Calculations on triclinic LiCdBO3 (lithium cadmium borate) in P-1 with DFT-r2SCAN yield a r2SCAN Boltzmann-transport lattice thermal conductivity κl along the best-conducting direction at 300 K of 7.72 W/m-K and an increase in κL from natural abundance to isotopically pure at 300 K in r2SCAN of 2.34 %.
With r2SCAN+rVV10, we obtain for CsYZnTe3 in Cmcm a r2SCAN Boltzmann-transport lattice thermal conductivity κl along the best-conducting direction at 300 K of 1.95 W/m-K.
With DFT-r2SCAN, we obtain for LaYTe3 in Cmcm a r2SCAN Boltzmann-transport lattice thermal conductivity κl along the best-conducting direction at 300 K of 1.58 W/m-K and an increase in κL from natural abundance to isotopically pure at 300 K in r2SCAN of 0.77 %.
Calculations on SnS2 in P21/c with r2SCAN+rVV10 yield a r2SCAN Boltzmann-transport lattice thermal conductivity κl along the best-conducting direction at 300 K of 1.12 W/m-K.
Calculations on tetragonal GaCd2CuTe4 in I-4 (temperature: 300) with r2SCAN+rVV10 yield a r2SCAN Boltzmann-transport lattice thermal conductivity κl along the best-conducting direction at 300 K of 4.92 W/m-K, an isotope-pure κph at T = 300 K, averaged over directions (BTE, r2SCAN) of 4.83 W/m-K, a 4-phonon to total scattering rate ratio for heat-carrying modes (phonon BTE, r2SCAN, 300 K) of 19.8 %, a phonon mean free path at which the normalized cumulative κL reaches 0.5 (BTE with r2SCAN, T = 300 K) of 171.7 nm, a lattice contribution to the thermal conductivity along a at 300 K (Boltzmann transport, r2SCAN functional) of 4.92 W/m-K and a κph(300 K) parallel to b from the Peierls–Boltzmann equation at the r²SCAN level of 4.92 W/m-K.
With DFT-r2SCAN, we obtain for tetragonal GaInMgTe4 in I-4 (temperature: 300) a r2SCAN Boltzmann-transport lattice thermal conductivity κl along the best-conducting direction at 300 K of 4.59 W/m-K, an isotope-pure κph at T = 300 K, averaged over directions (BTE, r2SCAN) of 3.64 W/m-K, a 4-phonon to total scattering rate ratio for heat-carrying modes (phonon BTE, r2SCAN, 300 K) of 10.0 %, a phonon mean free path at which the normalized cumulative κL reaches 0.5 (BTE with r2SCAN, T = 300 K) of 94.9 nm, a lattice contribution to the thermal conductivity along a at 300 K (Boltzmann transport, r2SCAN functional) of 3.07 W/m-K and a κph(300 K) parallel to b from the Peierls–Boltzmann equation at the r²SCAN level of 3.07 W/m-K.
With r2SCAN+rVV10, we obtain for monoclinic AuRbS3 in C2/c a r2SCAN Boltzmann-transport lattice thermal conductivity κl along the best-conducting direction at 300 K of 0.99 W/m-K.
Calculations on monoclinic Al2Cu2Te3S in C2 with DFT-r2SCAN yield a r2SCAN Boltzmann-transport lattice thermal conductivity κl along the best-conducting direction at 300 K of 7.66 W/m-K and an increase in κL from natural abundance to isotopically pure at 300 K in r2SCAN of 1.42 %.
With DFT-r2SCAN, we obtain for monoclinic Sr4GeN4 in P21/c a r2SCAN Boltzmann-transport lattice thermal conductivity κl along the best-conducting direction at 300 K of 2.37 W/m-K.
Calculations on hexagonal InAuS2 in P63/mmc with DFT-r2SCAN yield a r2SCAN Boltzmann-transport lattice thermal conductivity κl along the best-conducting direction at 300 K of 13.09 W/m-K.
Calculations on tetragonal AlZnBS4 in I-4 with r2SCAN+rVV10 yield a r2SCAN Boltzmann-transport lattice thermal conductivity κl along the best-conducting direction at 300 K of 16.77 W/m-K.
With DFT-r2SCAN, we obtain for orthorhombic GaMg2AsN4 in Pmn21 a r2SCAN Boltzmann-transport lattice thermal conductivity κl along the best-conducting direction at 300 K of 66.56 W/m-K.
With DFT-r2SCAN, we obtain for monoclinic AlInAg2Se2S2 in C2 a r2SCAN Boltzmann-transport lattice thermal conductivity κl along the best-conducting direction at 300 K of 0.63 W/m-K.
With DFT-r2SCAN, we obtain for monoclinic InMgAgTe3 in Cm (temperature: 300) a r2SCAN Boltzmann-transport lattice thermal conductivity κl along the best-conducting direction at 300 K of 2.29 W/m-K, an isotope-pure κph at T = 300 K, averaged over directions (BTE, r2SCAN) of 2.04 W/m-K, a 4-phonon to total scattering rate ratio for heat-carrying modes (phonon BTE, r2SCAN, 300 K) of 27.3 %, a phonon mean free path at which the normalized cumulative κL reaches 0.5 (BTE with r2SCAN, T = 300 K) of 91.2 nm, a lattice contribution to the thermal conductivity along a at 300 K (Boltzmann transport, r2SCAN functional) of 1.92 W/m-K and a κph(300 K) parallel to b from the Peierls–Boltzmann equation at the r²SCAN level of 2.29 W/m-K.
With DFT-r2SCAN, we obtain for monoclinic CdC2O4 (cadmium(II) oxalate) in P21/c a r2SCAN Boltzmann-transport lattice thermal conductivity κl along the best-conducting direction at 300 K of 5.96 W/m-K.
With DFT-r2SCAN, we obtain for orthorhombic Cu2SiO3 in Cmc21 a r2SCAN Boltzmann-transport lattice thermal conductivity κl along the best-conducting direction at 300 K of 4.79 W/m-K.
Calculations on orthorhombic Ho2SeS2 in Immm with DFT-r2SCAN yield a r2SCAN Boltzmann-transport lattice thermal conductivity κl along the best-conducting direction at 300 K of 7.81 W/m-K.
Calculations on orthorhombic SnIn2ZnO6 in Ibca (temperature: 300) with DFT-r2SCAN yield a r2SCAN Boltzmann-transport lattice thermal conductivity κl along the best-conducting direction at 300 K of 5.55 W/m-K, an isotope-pure κph at T = 300 K, averaged over directions (BTE, r2SCAN) of 5.44 W/m-K, a 4-phonon to total scattering rate ratio for heat-carrying modes (phonon BTE, r2SCAN, 300 K) of 7.5 %, a phonon mean free path at which the normalized cumulative κL reaches 0.5 (BTE with r2SCAN, T = 300 K) of 67.4 nm, a lattice contribution to the thermal conductivity along a at 300 K (Boltzmann transport, r2SCAN functional) of 5.31 W/m-K and a κph(300 K) parallel to b from the Peierls–Boltzmann equation at the r²SCAN level of 5.40 W/m-K.
With DFT-r2SCAN, we obtain for tetragonal Li3PS4 (lithium tetrathiophosphate) in I-42m a r2SCAN Boltzmann-transport lattice thermal conductivity κl along the best-conducting direction at 300 K of 6.00 W/m-K and an increase in κL from natural abundance to isotopically pure at 300 K in r2SCAN of 1.0 %.
Calculations on tetragonal MgAg2GeS4 in I-4 with r2SCAN+rVV10 yield a r2SCAN Boltzmann-transport lattice thermal conductivity κl along the best-conducting direction at 300 K of 0.61 W/m-K.
With r2SCAN+rVV10, we obtain for tetragonal SnIn2CdP4 in I-42m (temperature: 300) a r2SCAN Boltzmann-transport lattice thermal conductivity κl along the best-conducting direction at 300 K of 26.51 W/m-K, an isotope-pure κph at T = 300 K, averaged over directions (BTE, r2SCAN) of 27.42 W/m-K, a 4-phonon to total scattering rate ratio for heat-carrying modes (phonon BTE, r2SCAN, 300 K) of 19.4 %, a phonon mean free path at which the normalized cumulative κL reaches 0.5 (BTE with r2SCAN, T = 300 K) of 458.5 nm, a lattice contribution to the thermal conductivity along a at 300 K (Boltzmann transport, r2SCAN functional) of 26.51 W/m-K and a κph(300 K) parallel to b from the Peierls–Boltzmann equation at the r²SCAN level of 26.51 W/m-K.
With DFT-r2SCAN, we obtain for monoclinic Cd2HgO3 in C2/m (temperature: 300) a r2SCAN Boltzmann-transport lattice thermal conductivity κl along the best-conducting direction at 300 K of 7.28 W/m-K, an isotope-pure κph at T = 300 K, averaged over directions (BTE, r2SCAN) of 5.63 W/m-K, a 4-phonon to total scattering rate ratio for heat-carrying modes (phonon BTE, r2SCAN, 300 K) of 8.3 %, a phonon mean free path at which the normalized cumulative κL reaches 0.5 (BTE with r2SCAN, T = 300 K) of 27.3 nm, a lattice contribution to the thermal conductivity along a at 300 K (Boltzmann transport, r2SCAN functional) of 4.84 W/m-K and a κph(300 K) parallel to b from the Peierls–Boltzmann equation at the r²SCAN level of 5.14 W/m-K.
With DFT-r2SCAN, we obtain for orthorhombic Lu2CaO4 in Pnma a r2SCAN Boltzmann-transport lattice thermal conductivity κl along the best-conducting direction at 300 K of 5.18 W/m-K.
With r2SCAN+rVV10, we obtain for Zn5TeSe4 in I-4m2 a r2SCAN Boltzmann-transport lattice thermal conductivity κl along the best-conducting direction at 300 K of 12.95 W/m-K.
With r2SCAN+rVV10, we obtain for BiScS3 in Pnma (temperature: 300) a r2SCAN Boltzmann-transport lattice thermal conductivity κl along the best-conducting direction at 300 K of 5.31 W/m-K, an isotope-pure κph at T = 300 K, averaged over directions (BTE, r2SCAN) of 2.74 W/m-K, a 4-phonon to total scattering rate ratio for heat-carrying modes (phonon BTE, r2SCAN, 300 K) of 9.7 %, a phonon mean free path at which the normalized cumulative κL reaches 0.5 (BTE with r2SCAN, T = 300 K) of 19.8 nm, a lattice contribution to the thermal conductivity along a at 300 K (Boltzmann transport, r2SCAN functional) of 1.63 W/m-K and a κph(300 K) parallel to b from the Peierls–Boltzmann equation at the r²SCAN level of 5.31 W/m-K.
With DFT-r2SCAN, we obtain for rhombohedral AgLaO2 in R-3m a r2SCAN Boltzmann-transport lattice thermal conductivity κl along the best-conducting direction at 300 K of 9.46 W/m-K.
Calculations on hexagonal InCsO2 in P63/mmc with DFT-r2SCAN yield a r2SCAN Boltzmann-transport lattice thermal conductivity κl along the best-conducting direction at 300 K of 7.27 W/m-K.
With DFT-r2SCAN, we obtain for Cu2ZnSnSeS3 in Cm a r2SCAN Boltzmann-transport lattice thermal conductivity κl along the best-conducting direction at 300 K of 9.04 W/m-K.
With r2SCAN+rVV10, we obtain for TlCuTiS3 in Cmc21 (temperature: 300) a r2SCAN Boltzmann-transport lattice thermal conductivity κl along the best-conducting direction at 300 K of 2.72 W/m-K, an isotope-pure κph at T = 300 K, averaged over directions (BTE, r2SCAN) of 1.37 W/m-K, a 4-phonon to total scattering rate ratio for heat-carrying modes (phonon BTE, r2SCAN, 300 K) of 18.0 %, a phonon mean free path at which the normalized cumulative κL reaches 0.5 (BTE with r2SCAN, T = 300 K) of 3.8 nm, a lattice contribution to the thermal conductivity along a at 300 K (Boltzmann transport, r2SCAN functional) of 2.72 W/m-K and a κph(300 K) parallel to b from the Peierls–Boltzmann equation at the r²SCAN level of 0.47 W/m-K.
Calculations on monoclinic ZnCd2Se3 in Cc (temperature: 300, grain: 20) with DFT-r2SCAN yield a r2SCAN Boltzmann-transport lattice thermal conductivity κl along the best-conducting direction at 300 K of 4.91 W/m-K, an isotope-pure κph at T = 300 K, averaged over directions (BTE, r2SCAN) of 4.61 W/m-K, a 4-phonon to total scattering rate ratio for heat-carrying modes (phonon BTE, r2SCAN, 300 K) of 18.1 %, a phonon mean free path at which the normalized cumulative κL reaches 0.5 (BTE with r2SCAN, T = 300 K) of 137.7 nm, a lattice contribution to the thermal conductivity along a at 300 K (Boltzmann transport, r2SCAN functional) of 4.83 W/m-K and a κph(300 K) parallel to b from the Peierls–Boltzmann equation at the r²SCAN level of 4.43 W/m-K. In experiments on ZnCd2Se3 (alloy, P63mc), the thermal conductivity is 2.449 W/(m K) (295 K, photopyroelectric diffusivity and effusivity).
With DFT-r2SCAN, we obtain for Li2CdGeS4 in Pmn21 a r2SCAN Boltzmann-transport lattice thermal conductivity κl along the best-conducting direction at 300 K of 6.31 W/m-K.
Calculations on orthorhombic Ca2SnO4 (dicalcium stannate) in Pbam with DFT-r2SCAN yield a r2SCAN Boltzmann-transport lattice thermal conductivity κl along the best-conducting direction at 300 K of 16.92 W/m-K.